Computed values

kotulskite (palladium monotelluride), uniaxial [0001] strain of -1.5% / v2-sregTM / calculated electronic band gap 0.00 eV [measured: unstrained PdTe (P63/mmc): band gap 0 eV (a metal, no gap)]
InGa4PAs4 in R3m, under biaxial strain of +1.5% in the (0001) plane / hybrid DFT (HSE06) / calculated direct band gap 0.822 eV / strain energy 5.121 meV/atom / average in-plane normal stress (+ tensile, − compressive) 2.269 GPa
HfTi3N4Br4 in Pm / rVV10 / calculated electronic band gap 0.73 eV
ZnTeO4 in P2/c / DD-PBE0+SOC / calculated electronic band gap 3.53 eV
YMnPb in P63/mmc / hybrid DFT (HSE06) / mean atomic volume 24.6 A^3/atom
SrZn2P in I-4m2, lattice parameters set to SrAu2P values / hybrid DFT (HSE06) / calculated electronic band gap 0.00 eV
Ga4Al3P3Sb4 in R3m / PET-OMAD-S (machine-learned potential) / mean atomic volume 24.9 A^3/atom
Li2HfBr6 in R-3 / DFT-PBEsol / bulk modulus B_0 9 GPa
Zr2Al in I4/mcm, lattice parameters set to Zr2Si values / r2SCAN+rVV10 / density of electronic states g(E) within roughly 0.2 eV on either side of the Fermi level 0.926 states/eV per atom
Ga2Al2P3As in P3m1 / DFT (r2SCAN) / lattice parameter a 3.891 Å / lattice constant c 12.82 Å / theoretical density 3.570 g/cm3 / average nearest-neighbor distance 2.380 Å
HfTi2GeO8 in Cmmm / DFT (r2SCAN) / calculated direct band gap 2.259 eV
Hg5Se3Te2 in C2/m / PET-OMAD-S (machine-learned potential) / heat of formation -0.10 eV/atom